Computed values

Crystal; Symmetry; Case; measured; Method; Remark; Volume [Å^3/atom]
vulcanite copper(II) telluride; Pmmn, No. 59; +4.5% biaxial strain in the (001) plane; unstrained CuTe (Pmmn): volume 21.37 Å³/atom (diffraction); r²SCAN+D3(BJ); -; 23.2
Au2In2TeSe3; C2, No. 5; -; -; GGA-PBEsol; -; 26.9
CsLaTe2; R3m; -; -; TM; -; 42.5
Ti2Re; P-3m1, No. 164; -; -; r²SCAN; -; 15.6
MnPt2; Immm; -; -; MACE-MPA-0 (machine-learned potential); not the ground state; 15.1
Ca3SeC3; P-6m2, No. 187; -; -; revTPSS; -; 19.1
rhombohedral Sb; R-3m; -; volume 29.96 Å³/atom (4 K, diffraction); LDA; -; 30.2
dicesium plutonium hexachloride; P-3m1, No. 164; +1.6% biaxial strain in the (11-20) plane; unstrained Cs2PuCl6 (P-3m1): volume 32.26 Å³/atom (diffraction); PET-OMat-S (machine-learned potential); -; 36.1
CsK2Cu3As2; R-3m; at 8 GPa; -; GGA-PBEsol; -; 20.8
CuAl2-type NiZr2; -; -; volume 18.47 Å³/atom (diffraction); GGA-PBEsol; -; 17.7
Zn3PbTe4; P-43m, No. 215; -; -; TPSS; -; 33.3
Ca2Zn2GeSn; P-6m2, No. 187; -; -; HSE; -; 23.8
YSc4InN6; P-3m1; -; -; PET-OMAD-S (machine-learned potential); -; 11.9
La2Co4B2SiGe; Amm2, No. 38; -; -; r²SCAN+rVV10; -; 14.9
Mg2SSe; R-3m; -; -; GGA-PBEsol; -; 18.8
silicon dioxide; P21/c, No. 14; -; SiO2 (P3221): volume 12.55 Å³/atom (diffraction); MACE-MPA-0 (machine-learned potential); doubtful: the cells may differ in a second way, such as a distortion that only some of them made, so their differences needn't come from the stated change; 15.6